Crystal, Symmetry, Functional, E_form [eV atom⁻¹], measured
monoclinic rubidium carbonate (Rb₂CO₃), P2₁/c, "BEEF-vdW, with its ensemble's spread", -1.78, formation enthalpy = -269.6 kcal/mol (298 K)
α-tellurium dioxide, -, r²SCAN+rVV10, -1.12, formation enthalpy = -322.7 kJ/mol (298.15 K)